DFT (r2SCAN) gives NiOsIr2 (P4/mmm) a calculated band-gap energy of 0.00 eV.

hybrid DFT (HSE06) predicts that K2SiO3 (potassium metasilicate) (Cmcm) has a calculated band-gap energy of 5.57 eV.

hybrid DFT (HSE06) gives Li12MgTa4O17 (I4/m) a calculated band-gap energy of 4.26 eV.

r2SCAN+rVV10 predicts that Tl2Sn2S3 (C2/c) has a calculated band-gap energy of 0.86 eV.

hybrid DFT (HSE06) predicts that Ag3AsS3 (R3c) has a calculated band-gap energy of 1.77 eV. In experiments on it, the band gap is 2.0 eV (approximate).

DFT (r2SCAN) gives AcAsO4 (P21/c) a calculated band-gap energy of 4.92 eV.

hybrid DFT (HSE06) gives NaAlTe2 (I-42d) a calculated band-gap energy of 3.09 eV.

hybrid DFT (HSE06) gives monoclinic LiErO2 (remark: 4f levels left out) a calculated band-gap energy of 5.86 eV.

hybrid DFT (HSE06) predicts that MgTiF6 (magnesium hexafluorotitanate) (R-3) has a calculated band-gap energy of 7.05 eV.

DD-r2SCANH with spin-orbit coupling predicts that Cs2CdO2 (I4/mmm) has a calculated band-gap energy of 4.43 eV.

hybrid DFT (HSE06) gives Ba3ZrTi2O9 (P-3m1) a calculated band-gap energy of 3.63 eV.

hybrid DFT (HSE06) gives chalcopyrite copper aluminum disulfide a calculated band-gap energy of 3.14 eV. Measurements on it find a band gap of 3.49 eV (chalcopyrite, 300 K, direct, electroreflectance).

DFT-PBEsol predicts that Sm2CuAuPb2 (P3m1) (remark: 4f levels left out) has a calculated band-gap energy of 0.00 eV.

G0W0 with spin-orbit coupling predicts that Cs2KBiCl6 (P21/c) has a calculated band-gap energy of 5.46 eV. Measurements on Cs2KBiCl6 (Fm-3m) find an optical gap of 3.35 eV (powder, diffuse reflectance).

DFT-PBE gives NiAs-type RhBi (P63/mmc) a calculated band-gap energy of 0.00 eV. In the lab, it shows a band gap of 0 eV (B8_1, a metal, no gap).

DFT-PBEsol predicts that Na2WO4 (sodium tungstate) (Fd-3m) has a calculated band-gap energy of 4.98 eV.

DD-r2SCANH with spin-orbit coupling gives NaYTiO4 (Pnma) a calculated band-gap energy of 7.35 eV.

hybrid DFT (HSE06) predicts that cubic spinel germanium nitride has a calculated band-gap energy of 3.46 eV.

hybrid DFT (HSE06) predicts that AgZn2InTe4 (I-42m) has a calculated band-gap energy of 1.47 eV.

DFT-PBE predicts that Th2Ni3 (Cmcm) has a calculated band-gap energy of 0.00 eV.

DFT (r2SCAN) gives AlB2-type ZrB2 (P6/mmm) a calculated band-gap energy of 0.00 eV.

r2SCAN+rVV10 predicts that K2PdP2 (Cmcm) has a calculated band-gap energy of 1.09 eV.

hybrid DFT (HSE06) gives Li2Er8H8S9 (R3m) (remark: 4f levels left out) a calculated band-gap energy of 2.42 eV.

hybrid DFT (HSE06) gives Pd2CuAg5 (I4mm) a calculated band-gap energy of 0.00 eV.

DFT (r2SCAN) predicts that Ni2NbSn (Fm-3m) has a calculated band-gap energy of 0.00 eV. Measurements on Ni2NbSn (Fm-3m) find a band gap of 0 eV (Heusler, a metal, no gap).

DFT (r2SCAN) predicts that LiSiBO4 (C2221) has a calculated band-gap energy of 7.21 eV.

DFT (r2SCAN) predicts that TbNiBC (P4/nmm) (remark: 4f levels left out) has a calculated band-gap energy of 0.00 eV.

r2SCAN+rVV10 gives RbYSe2 (R-3m) a calculated band-gap energy of 2.30 eV.

GW (G0W0 from r2SCAN) gives Na2MoO4 (Fd-3m) a calculated band-gap energy of 7.47 eV. In the lab, it shows an optical gap of 4.57 eV (absorption edge from [F(R)hv]^2 plot, UV-Vis diffuse reflectance).

hybrid DFT (HSE06) predicts that SrHF (strontium hydride fluoride) (P42/mmc) has a calculated band-gap energy of 4.79 eV.

HSE06+D3 predicts that CsAs4O6I (P6/mmm) has a calculated band-gap energy of 3.58 eV.

DFT (r2SCAN) gives Y3Ni4Si4 (I4/mmm) a calculated band-gap energy of 0.00 eV.